## Br2 F4 Ge1 Rb2 (I4/mmm)
r2SCAN results
lattice constant a: 7.091 Å
lattice constant c: 8.946 Å
density: 3.539 g/cm³
mean distance to the nearest neighbour: 2.184 Å
shortest distance from Rb to its first shell of neighbours: 2.835 Å
longest distance from Rb to its first shell of neighbours: 2.835 Å

## Al1 Ga1 S1 Se2 (Cc)
r2SCAN results
lattice constant a: 6.611 Å
lattice constant b: 11.63 Å
lattice constant c: 6.660 Å
density: 3.925 g/cm³
mean distance to the nearest neighbour: 2.291 Å
β of the conventional cell: 108.6 °

## Hf2ZrS3Se3 (P3m1), at 1 GPa
HSE06+D3 results
lattice constant a: 3.671 Å
lattice constant c: 18.00 Å
density: 6.177 g/cm³
mean distance to the nearest neighbour: 2.590 Å
shortest distance from Hf to its first shell of neighbours: 2.542 Å
longest distance from Hf to its first shell of neighbours: 2.643 Å

## B-ditantalum pentoxide
HSE06 results
lattice constant a: 12.81 Å
lattice constant b: 4.874 Å
lattice constant c: 5.539 Å
density: 8.726 g/cm³
mean distance to the nearest neighbour: 1.887 Å
β of the conventional cell: 103.5 °
experimental value: a = 12.785, b = 4.854, c = 5.528 Å (X-ray powder diffraction, on the paper's own axes); Ta2O5 (orthorhombic): density = 8.02 g/cm³ (theoretical density)

## Ba4 Pd4 Se1 Te3 (Imm2), (010) plane strained biaxially by +3%
r2SCAN results
lattice constant a: 4.820 Å
lattice constant b: 17.61 Å
lattice constant c: 8.352 Å
density: 6.729 g/cm³
mean distance to the nearest neighbour: 3.002 Å
shortest distance from Te to its first shell of neighbours: 2.783 Å

## Hg1 Mg3 S3 Te1 (Pmm2)
r2SCAN results
lattice constant a: 4.221 Å
lattice constant b: 4.229 Å
lattice constant c: 11.53 Å
density: 4.014 g/cm³
mean distance to the nearest neighbour: 2.519 Å

## Ag1 Ba1 Pd1 Sr1 (F$\bar{4}$3m)
r2SCAN results
lattice constant a: 7.783 Å
density: 6.188 g/cm³
mean distance to the nearest neighbour: 3.370 Å

## Bi2 Hf1 O6 Sr1 (R3)
r2SCAN results
lattice constant a: 6.015 Å
lattice constant c: 15.07 Å
density: 8.232 g/cm³
mean distance to the nearest neighbour: 2.172 Å

## Au1 Ga3 Ni4 (P4/mmm)
r2SCAN results
lattice constant a: 3.937 Å
lattice constant c: 6.422 Å
density: 10.69 g/cm³
mean distance to the nearest neighbour: 2.497 Å

## Na2 Sn1 Te4 Zn1 (I$\bar{4}$)
r2SCAN results
lattice constant a: 7.216 Å
lattice constant c: 11.04 Å
density: 4.280 g/cm³
mean distance to the nearest neighbour: 2.777 Å

## F6 In2 Zr1 (P$\bar{3}$m1), (0001) plane strained biaxially by -1.2%
r2SCAN+rVV10 results
lattice constant a: 6.025 Å
lattice constant c: 4.949 Å
density: 4.641 g/cm³
mean distance to the nearest neighbour: 2.119 Å
shortest distance from In to its first shell of neighbours: 2.473 Å
longest distance from In to its first shell of neighbours: 2.473 Å

## indium(II) sulfide (InS) (Pnnm), (100) plane strained biaxially by -1.2%
r2SCAN results
lattice constant a: 4.833 Å
lattice constant b: 10.52 Å
lattice constant c: 3.914 Å
density: 4.900 g/cm³
mean distance to the nearest neighbour: 2.519 Å
shortest distance from S to its first shell of neighbours: 2.519 Å
experimental value: InS (Pnnm): a = 4.443, b = 10.642, c = 3.94 Å (diffraction, on the paper's own axes); unstrained InS (Pnnm): density = 5.18 g/cm³

## InGaN2 (R3m)
PBEsol results
lattice constant a: 3.349 Å
lattice constant c: 33.12 Å
density: 6.585 g/cm³
mean distance to the nearest neighbour: 2.010 Å

## Co1 In1 Ir1 Sc1 (F$\bar{4}$3m)
r2SCAN results
lattice constant a: 6.312 Å
density: 10.85 g/cm³
mean distance to the nearest neighbour: 2.733 Å

## Ge1 Mg1 O6 Y2 (R$\bar{3}$)
PBEsol results
lattice constant a: 5.425 Å
lattice constant c: 12.87 Å
density: 5.632 g/cm³
mean distance to the nearest neighbour: 1.970 Å

## TiNb2MoN4 (P3m1)
PBEsol results
lattice constant a: 2.882 Å
lattice constant c: 11.29 Å
density: 7.880 g/cm³
mean distance to the nearest neighbour: 2.169 Å

## Li1 Nb1 O6 Sc2 (R3), (0001) plane strained biaxially by +3%
HSE06 results
lattice constant a: 5.429 Å
lattice constant c: 14.17 Å
density: 3.934 g/cm³
mean distance to the nearest neighbour: 2.014 Å
shortest distance from O to its first shell of neighbours: 1.915 Å
longest distance from O to its first shell of neighbours: 2.243 Å

## C1 N1 Ta2 (P$\bar{3}$m1)
PBEsol results
lattice constant a: 2.986 Å
lattice constant c: 11.45 Å
density: 14.57 g/cm³
mean distance to the nearest neighbour: 2.228 Å

## Heusler Co$_2$MnGa, uniaxial strain ∥ [111]: +4.5%
r2SCAN results
lattice constant a: 5.736 Å
density: 8.551 g/cm³
mean distance to the nearest neighbour: 2.454 Å
shortest distance from Ga to its first shell of neighbours: 2.454 Å
longest distance from Ga to its first shell of neighbours: 2.572 Å
mean transverse strain: -0.722 %
experimental value: unstrained Co2MnGa (L21 full Heusler, Fm-3m): a = 5.77 Å (300 K, powder XRD)

## Al2 As3 In5 P4 (R3m), (0001) plane strained biaxially by +2.4%
HSE06 results
lattice constant a: 4.246 Å
lattice constant c: 70.34 Å
density: 4.431 g/cm³
mean distance to the nearest neighbour: 2.524 Å
shortest distance from As to its first shell of neighbours: 2.450 Å
longest distance from As to its first shell of neighbours: 2.651 Å

## Br1 Cl5 Fr2 Mn2 (Amm2)
HSE06 results
remark: not the ground state
lattice constant a: 6.383 Å
lattice constant b: 7.604 Å
lattice constant c: 13.15 Å
density: 4.232 g/cm³
mean distance to the nearest neighbour: 2.807 Å
shortest distance from Br to its first shell of neighbours: 2.719 Å

## ThCr2Si2-type GdIr$_2$Si$_2$, (001) plane strained biaxially by -2%
PBEsol results
lattice constant a: 3.963 Å
lattice constant c: 10.10 Å
density: 12.52 g/cm³
mean distance to the nearest neighbour: 2.510 Å
shortest distance from Si to its first shell of neighbours: 2.373 Å
longest distance from Si to its first shell of neighbours: 2.438 Å
experimental value: unstrained GdIr2Si2 (I4/mmm): a = 4.06, c = 9.93 Å (X-ray diffraction)

## Ni1 Ru1 Sc2 (P4/mmm), at 20 GPa
r2SCAN results
lattice constant a: 3.081 Å
lattice constant c: 5.971 Å
density: 7.314 g/cm³
mean distance to the nearest neighbour: 2.638 Å
shortest distance from Ni to its first shell of neighbours: 2.634 Å
longest distance from Ni to its first shell of neighbours: 2.634 Å

## Ca2PtGaO6 (R-3), at 8 GPa
r2SCAN results
lattice constant a: 5.429 Å
lattice constant c: 12.72 Å
density: 6.766 g/cm³
mean distance to the nearest neighbour: 2.001 Å
shortest distance from Ga to its first shell of neighbours: 1.933 Å
longest distance from Ga to its first shell of neighbours: 1.933 Å